We ran HLE17 on rhombohedral Zn₂Hg₂SnTe₅ (R3m) and found that its calculated smallest direct gap is 0.511 eV.

When hexagonal BaNaP (P6̄2m) is calculated with HSE06@PBE, the calculated smallest direct gap is 1.561 eV.

When monoclinic Tl₂NaKI₄ (P2/m) (uniaxial [100] strain of -3%) is calculated with revM11, the calculated smallest direct gap is 7.709 eV.

We ran MS-PBEl on monoclinic TeSe₂ (C2) and found that its calculated smallest direct gap is 0.832 eV.

When monoclinic PdSeO₄ (C2/c) is calculated with DD-RSH-CAM, the calculated smallest direct gap is 5.736 eV.

When tetragonal KRb₅SOTe (P4mm) is calculated with PBEsol, the calculated smallest direct gap is 0.884 eV.

We ran r2SCANh on orthorhombic Al₃In₂As₃P₂ (Imm2) (at 6 GPa) and found that its calculated smallest direct gap is 2.039 eV.

We ran HSE06 on rhombohedral AlScN₂ (R3̄m) (at 5 GPa) and found that its calculated smallest direct gap is 3.830 eV.

When rhombohedral SrTe (R3m) is calculated with PBE0, the calculated smallest direct gap is 3.756 eV. In the lab, SrTe (Fm-3m) shows a smallest direct gap of 3.6 eV (optical spectroscopy).

When tetragonal BiNa₃S₄ (I4̄2m) (constrained to the Ag₃BiS₄ lattice) is calculated with PBEsol, the calculated smallest direct gap is 1.457 eV.

When hexagonal Sr₃Ba₃As₄P₂ (P6̄2m) is calculated with HSE06, the calculated smallest direct gap is 1.337 eV.

When trigonal RhKTe₂ (P3̄m1) is calculated with PBEsol, the calculated smallest direct gap is 0.794 eV.